DFT results

S3 Ta1 Tl1 [Pnma, no. 62] | HSE06 | calculated band gap: 1.10 eV; vs experiment: band gap = 0.78 eV (chain structure of edge-sharing double octahedra, powder, optical measurement)
Al2 O5 Pb2 [Ima2, no. 46] | HSE06 | calculated band gap: 1.66 eV